Simulation summary

formula, symmetry, functional, volume [Å³ per atom], measured
YInO3, Pnma, hybrid DFT (HSE06), 12.9, YInO3 (P63cm): volume = 13.86 Å³/atom (diffraction)
Na₄Hf₃Ti₉N₁₆, P1, DFT (r2SCAN), 10.9, -